First-principles data

DFT-r2SCAN gives sinoite (Si2N2O) a harmonic mean of the directional hole effective masses of 2.436 mₑ. SevenNet-l3i5 (machine-learned potential) predicts that the strontium zinc germanide SrZn2Ge2 [I4/mmm] (uniaxial [100] strain of -2%) has an energy difference ΔE with respect to the unstrained lattice of 1.300 meV per atom and a σ (uniaxial, tension positive) of -0.996 GPa. DFT-PBEsol predicts that Co1 Sc1 Se1 Te1 [P3m1] has a V/N of 18.9 A^3/atom. In experiments on unstrained SrTiO3 (perovskite, Pm-3m), the band gap is 3.27 eV. DFT-PBE predicts that tausonite (SrTiO3) (-1% (001) biaxial strain) has a calculated VBM–CBM gap of 1.80 eV. DFT-PBEsol predicts that YNbO4 [P-4m2] has a min. optical phonon freq. at Γ (imag. as negative) of -191.7 1/cm, an average ε∞ of 6.692, a long-wavelength refractive index n∞ averaged over polarisation directions of 2.587 and a birefringence (ne − no) of -0.392. DFT-PBE gives Ba1 Cl2 F2 Pb1 [R-3m] (constrained to the BaCaF2Cl2 lattice) a ⟨dNN⟩ of 2.769 Å and a mean distance between the lead site and the 6 closest atoms of 2.568 Å. PET-OMat-S (machine-learned potential) gives the magnesium cadmium zinc oxide Mg2CdZn3O6 [R3] (uniaxial [0001] strain of -1.2%) an energy difference ΔE with respect to the unstrained lattice of 0.641 meV per atom and a σ (uniaxial, tension positive) of -1.246 GPa. rev-vdW-DF2 predicts that Al2PSb [P-4m2] (-1.2% uniaxial strain along [100]) has an energy difference ΔE with respect to the unstrained lattice of 1.183 meV per atom and a σ (uniaxial, tension positive) of -1.245 GPa. DFT-PBEsol predicts that intermetallic Ta6FeNi [Pm-3] has a DOS within ~0.2 eV of EF of 0.732 states/eV per atom. DFT-PBE gives O6 Si2 Sn1 [C2] a harmonic mean of the directional hole effective masses of 2.865 mₑ. SevenNet-l3i5 (machine-learned potential) gives the lanthanum bismuth gallium oxide LaBiGa2O6 [I-42m] (remark: without LO-TO splitting) a top zone-centre optical mode of 666 1/cm. GW (G0W0@PBE) predicts that LiMgAs [F-43m] (+1.5% uniaxial strain along [001], other dimensions held) has a calculated VBM–CBM gap of 2.00 eV. DFT-HSE06 predicts that Hf2ZrO6 [Immm] has a calculated direct band gap of 5.190 eV. Experiment gives unstrained LiF (rock salt, Fm-3m) a band gap of 13.7 eV (mostly low-temperature values). GW (G0W0@LDA) predicts that the lithium fluoride LiF (+1.6% strain along the [001] axis, no transverse cell relaxation) has a calculated direct band gap of 13.88 eV. Stillinger-Weber (force field) predicts that Cd2Hg2SeTe3 [Pm] has a bulk elastic modulus of 45 GPa. HSE06@PBE gives Ag6 Bi1 Sb1 Se6 [R3] (shear strain of +4.5% between the [11-20] and [1-100] directions) a calculated VBM–CBM gap of 1.44 eV. DFT-PBEsol gives the magnesium zinc aluminum oxide MgZnAl4O8 [F-43m] an E_form of -2.88 eV/atom. revPBE predicts that HfRuMoN3 [I4mm] (remark: doubtful: it includes the strain energy of another functional's geometry) has an E_form of -0.22 eV/atom. HSEsol predicts that the barium aluminum hafnium oxide BaAl2HfO6 [P4/mmm] has a calculated direct band gap of 3.969 eV. WC gives the lithium nickel copper oxide Li2NiCuO4 [P2/m] (remark: doubtful: it includes the strain energy of another functional's geometry) a relative total energy (I-4m2 phase taken as zero) of -20.51 meV per atom. SevenNet-0 (machine-learned potential) predicts that the barium titanium niobium oxide Ba2TiNbO6 [P4/mmm] (uniaxial [100] strain of +1%) has a V/N of 13.9 A^3/atom. DFT-PBEsol gives In5 S2 Te3 [I4/mmm] (uniaxial [100] strain of -4.5%) a V/N of 26.2 A^3/atom. DFT-PBE gives EuAg5 [P6/mmm] (-1% biaxial strain in the (0001) plane) a maximum atom-resolved spin moment of 6.605 Bohr magnetons, an energy difference ΔE with respect to the unstrained lattice of 1.418 meV per atom and an average in-plane stress (σxx + σyy)/2 (tensile > 0) of -1.080 GPa. HSEsol predicts that Na4 O9 P2 Ti1 [Cmme] (+2% strain along the [001] axis, no transverse cell relaxation) has a calculated direct band gap of 4.538 eV. DFT-PBEsol predicts that the lead hafnium titanium oxide Pb2HfTiO6 [I4mm] (-1% (100) biaxial strain) has a calculated VBM–CBM gap of 2.22 eV. revTPSS gives the vanadium molybdenum nitride VMoN2 [P-3m1] a V/N of 9.3 A^3/atom. GFN1-xTB (tight binding) predicts that the yttrium gallium oxide YGa3O6 [R3] (-3% (0001) biaxial strain, out-of-plane dimension fixed) has an energy difference ΔE with respect to the unstrained lattice of 16.74 meV per atom and an average in-plane stress (σxx + σyy)/2 (tensile > 0) of -9.550 GPa. rVV10 predicts that In5 Sb1 Se2 Te7 [P3m1] has a DOS within ~0.4 eV of EF of 0.400 states/eV per atom. CHGNet 0.3.0 (machine-learned potential) gives HfVO4 [Cmmm] a V/N of 11.5 A^3/atom. PBE+U gives intermetallic Eu2IrIn8 [P4/mmm] a lattice parameter a of 4.752 Å and a lattice constant c of 12.53 Å. WC gives Ni3Pt [P-6m2] a DOS within ~0.2 eV of EF of 2.056 states/eV per atom, a Fermi velocity averaged over the Fermi surface of 1.932 10⁵ m/s, a spin polarization around the Fermi energy of -80.65 % and a maximum atom-resolved spin moment of 0.762 Bohr magnetons. DFT (LDA) gives Ge3 Hf1 O9 Ti2 [Cmmm] (P = 2 GPa) a calculated direct band gap of 2.115 eV.